CuAl2-type BMo₂, +1% (001) biaxial strain; PBEsol; volume: 12 Å³ per atom [experiment: unstrained BMo2 (I4/mcm): volume 12.15 Å³/atom (diffraction)]
tetragonal CS₂ (space group No. 136); PET-OMAD-S+D3(BJ) (machine-learned potential) (remark: doubtful: it relaxed to a cell whose proportions differ from the given one's by over 8%); volume: 24 Å³ per atom
rhombohedral Au₃NbS₃Se (space group No. 160); LDA; volume: 25 Å³ per atom
Sn2BiSbTe5 (space group Cmc21); PBEsol; volume: 34 Å³ per atom
cubic AsCuSb (space group No. 198), pressurized to 1 GPa; r²SCAN; volume: 19 Å³ per atom
trigonal Al₃As₂Ga₃Sb₄ (space group No. 156); PBEsol; volume: 27 Å³ per atom
Pb4CdSe2Te3 (space group R3m); PBEsol; volume: 30 Å³ per atom
Na3AlF6 (space group I4/mmm), at 20 GPa; LDA; volume: 11 Å³ per atom [experiment: Na3AlF6 (P21/c) at ambient pressure: volume 11.72 Å³/atom (diffraction)]